HSE06@PBE gives a 2D slab of BiAsSeTe2 (#160) (number of layers: 1) a theoretical band gap of 1.27 eV.
In experiments on Ga0.8Al0.2As (alloy, F-43m), the band gap is 1.7 eV (film, host layers of quantum well solar cell). HSE06@PBE predicts that an ordered Ga0.8Al0.2As(100) slab (#44) (6.0 Å thick film) has a theoretical band gap of 0.88 eV.
hybrid DFT (HSE06) gives KNaPbPN (Pmm2) a theoretical band gap of 0.00 eV.
rSCAN predicts that In4Ga2AsP2Sb3 (#1) has a theoretical band gap of 0.38 eV.
hybrid DFT (HSE06) predicts that ordered Ge0.75Si0.25 (#156) has a theoretical band gap of 0.70 eV.
HSE06@PBE predicts that a 2D slab of BiSb3Se2Te4 (#8) (2 layers thick) has a theoretical band gap of 0.64 eV.
DFT (r2SCAN) gives a ScNi2Si2(100) slab (#139) (7.6 Å thick film) a theoretical band gap of 0.00 eV.
As measured, bulk LiBO2 (P21/c) has an optical gap of 7.56 eV (vacuum-UV transmission cutoff). LAK predicts that a monoclinic LiBO2(010) slab (8.7 Å thick film) has a theoretical band gap of 5.89 eV.
As measured, bulk Cs2TeI6 (Fm-3m) has an optical gap of 1.59 eV (UV-vis reflectance). PBE0@PBE predicts that the (111) surface of Cs2TeI6 (Fm-3m) (20.1 Å film) has a theoretical band gap of 2.70 eV.
DFT (LDA) gives ordered W0.5Mo0.5O3 (#6) a theoretical band gap of 1.32 eV.
HSEsol gives HfPtSSe3 (#6) a theoretical band gap of 0.37 eV.
DFT-PBE predicts that an InSbTe3(010) slab (#9) (16.3 Å thick film) has a theoretical band gap of 0.67 eV.
r²SCAN+rVV10 predicts that Ta3MoS8 (#8) has a theoretical band gap of 0.00 eV.
When bulk GaN (zincblende, F-43m) is measured, the band gap is 3.3 eV (0 K, direct). PBE0@PBE predicts that a zinc-blende GaN(110) slab (#216) (9.7 Å thick film) has a theoretical band gap of 3.31 eV.
HSE06@PBE predicts that a (010) slab of LaYO3 (≈8-Å-thick layer with the outermost La substituted by Lu, indices in the ordered crystal's lattice basis) has a theoretical band gap of 4.09 eV.
PBE0@PBE gives a KMgSb(10-10) slab (#186) (4.2 Å thick film) a theoretical band gap of 2.15 eV.
r²SCAN+rVV10 gives a SnGeSi(11-20) slab (#156) (hydrogen-terminated film, 8.3 Å thick) a theoretical band gap of 1.28 eV.
HSEsol gives a K4PtNiH4(110) slab (#123) (8.5 Å thick film) a theoretical band gap of 1.01 eV.
As measured, AlAs (F-43m) has a band gap of 2.23 eV (4 K). WC predicts that AlAs has a theoretical band gap of 1.39 eV.
DFT (LDA) predicts that a NaCrSe2(11-20) slab (#166) (5.5 Å thick film) has a theoretical band gap of 0.00 eV.
DFT-PBE predicts that Al2Cd (I4/mmm) has a theoretical band gap of 0.00 eV.
hybrid DFT (HSE06) predicts that Hf2TiSiO8 (#44) has a theoretical band gap of 3.92 eV.
r²SCAN+rVV10 predicts that ordered Hf0.5Zr0.5Se2 (#12) has a theoretical band gap of 0.41 eV.
rSCAN gives the (110) surface of NaLiSiH6 (F-43m) (5.0 Å film) a theoretical band gap of 2.66 eV.